PBEsol run on Ga₂AsSb (space group R3m), at the lattice parameters of In₂AsSb finished: average nearest-neighbor distance = 2.668 Å, mean distance between the gallium site and the 4 closest atoms = 2.733 Å
PBE run on PdTiSi (space group F222) finished: formation enthalpy = -0.4 eV/atom
SevenNet-0 (machine-learned potential) run on SnSi₃Ge₄ (space group R3m), under biaxial strain of -3.6% in the (10-10) plane finished: strain-induced change in total energy = 18.14 meV per atom, average in-plane stress (tensile positive) = -3.431 GPa
WC run on PbAuNd (space group P6₃mc) finished: total magnetic moment per atom = 1.1 μ_B/atom
LDA run on FeAs₂ (space group Pnnm) finished: ΘD (elastic) = 544.3 K; vs experimental value: Debye temperature 510 K (single crystal, calorimetric, specific heat)
PBE run on Ru₂WNbO₈ (space group P2/m), under biaxial strain of +1.6% in the (100) plane finished: cell volume per atom = 11 Å^3/atom
MACE-MPA-0 (machine-learned potential) run on InGa₂PBi₂ (space group I-4m2) (remark: doubtful: it relaxed to a cell whose proportions differ from the given one's by over 8%) finished: cell volume per atom = 30 Å^3/atom
PBEsol+D3(BJ) run on HgAu₄La₂Ge (space group R-3m) finished: DOS within ~0.2 eV of EF = 0.441 states/eV per atom
MACE-MPA-0 (machine-learned potential) run on PbGeSi (space group P3m1) finished: single-crystal elastic constant C44 = 12.14 GPa
SevenNet-0 (machine-learned potential) run on 2H-InAs, under biaxial strain of +2% in the (0001) plane finished: strain-induced change in total energy = 4.769 meV per atom, average in-plane stress (tensile positive) = 1.227 GPa
PBE run on Co₃Nb₃Ge₂Si (space group P-62m) finished: DOS within ~0.2 eV of EF = 0.693 states/eV per atom, spin polarization near the Fermi level = 10.75 %, maximum spin magnetic moment on a single atom = 0.493 μB
HSE06 run on cubic ZrO₂, pressurized to 16 GPa finished: computed band-gap energy = 5.3 eV; vs experimental value: ZrO2 (cubic fluorite, Fm-3m) at ambient pressure: band gap 5.8 eV (indirect)